Computed values

CdCoO2 (P4/mmm) was studied in CHGNet 0.3.0 (machine-learned potential) (remark: not the ground state), where its polycrystalline shear modulus in the Voigt-Reuss-Hill approximation equals 37.64 GPa, its Young's modulus E in the Hill approximation equals 104.9 GPa, its C11 equals 228.0 GPa, its C12 equals 147.3 GPa, its C13 equals 134.3 GPa and its C33 equals 200.2 GPa.

Within DFT (LDA), a 2D sheet of ordered Hf0.5Zr0.5SnTe4 is found to have a DOS near E_F (about ±0.2 eV) of 0.370 states/eV per atom.

Within revPBE, aurous chloride (Fm-3m, no. 225) (remark: doubtful: the cell is unstable against strain in DFT) is found to have a C11 of 18.01 GPa, a C12 of 54.60 GPa and a C44 of 1.09 GPa.

Within DFT-r2SCAN, body-centered cubic titanium is found to have a DOS near E_F (about ±0.2 eV) of 2.215 states/eV per atom and a mean Fermi speed of 3.040 10⁵ m/s.

When GaN5O14 (C2) at ambient pressure is measured, the volume is 12.78 Å³/atom (173 K, diffraction). Within r²SCAN+D3(BJ), GaN5O14 (I-4, no. 82) (at 1.5 gigapascals) is found to have a volume per atom of 11.2 A^3/atom.

WMo6CrN8 (Pm, no. 6) (+1% isotropic strain within the (001) plane) was studied in DFT (LDA), where its unit-cell parameter a equals 4.897 Å, its b equals 2.827 Å, its cell length c equals 11.11 Å, its volumetric mass density equals 9.970 g/cc, its mean nearest-neighbour (NN) spacing equals 2.112 Å and its shortest center-to-vertex distance in the N coordination polyhedron equals 2.057 Å.

Within DFT-PBE, TaAsCl (P63mc, no. 186) (remark: doubtful: it includes the strain energy of another functional's geometry) is found to have an energy relative to the P-6m2 ordering with 33% unlike pairs of -61.55 meV/atom.

Within DFT-PBE, In2GaN3 (Cm, no. 8) is found to have a shortest center-to-vertex distance in the Ga coordination polyhedron of 1.966 Å and a largest Ga–ligand distance in the first coordination shell of 2.040 Å.

Y2BiO2 (I4/mmm, no. 139) (-0.75% isotropic strain within the (001) plane) was studied in PET-OMAD-S (machine-learned potential) (remark: without LO-TO splitting), where its highest optical phonon frequency at Γ equals 541 cm⁻¹.

Within DFT-PBEsol, Cd2MnTe3 (Cm, no. 8) (+2% [010] uniaxial strain) is found to have a unit-cell parameter a of 7.697 Å, a b of 4.617 Å, a cell length c of 10.94 Å, a volumetric mass density of 5.661 g/cc, a mean nearest-neighbour (NN) spacing of 2.733 Å and a shortest center-to-vertex distance in the Cd coordination polyhedron of 2.786 Å.

NaYBi6 (P4/mmm, no. 123) (at 1.5 gigapascals) was studied in RPBE, where its DOS near E_F (about ±0.2 eV) equals 0.468 states/eV per atom.

Within SevenNet-l3i5 (machine-learned potential), Ru5Ni3 (Im-3m) is found to have a volume per atom of 12.7 A^3/atom.